Computed values

Calculations on HfRuN$_2$ (hafnium ruthenium nitride) [P$\bar{6}$m2] with PBE yield a near-Fermi-level density of states (DOS, window half-width ≈ 0.2 eV) of 0.715 states/eV per atom and an avg. Fermi velocity v$_F$ of 2.671 10⁵ m/s.

Calculations on Ir$_5$NiZn$_6$B$_3$ (iridium nickel zinc boride) [Cmcm] with PBE yield a largest local spin magnetic moment μ$_{spin}$ of 0.000 μB.

With r2SCAN+rVV10, we obtain for CdPbO$_2$ (cadmium lead oxide) [P4mm] an effective mass of electrons of 0.35 m_e.

With PBE+U, we obtain for beta-nickel pyroarsenate [C2/m] a V/N of 12.1 A^3/atom. In the lab, Ni2As2O7 (P1) shows a volume of 11.44 Å³/atom (295 K, diffraction).